| Crystal | Space group | Theory | Calculated band gap by G0W0 [eV] | measured |
|---|---|---|---|---|
| Sc2Ti2O7 | Fd-3m | G₀W₀@r2SCAN | 4.16 | - |
| Ge6N11Y3 | P4bm, tetragonal | G₀W₀@r2SCAN | 4.30 | - |
| Bi2GeO5 | Cmc21 | G₀W₀@r2SCAN | 4.10 | Bi2GeO5 (orthorhombic, Cmc21): optical gap 3.35 eV (powder, nanostructure, from absorption edge near 370 nm, nanosheet microflowers, UV-vis diffuse reflectance) |
| lanthanum fluoride sulfide | P4/nmm, tetragonal | G₀W₀@r2SCAN | 3.03 | band gap 2.8 eV (optical absorption edge) |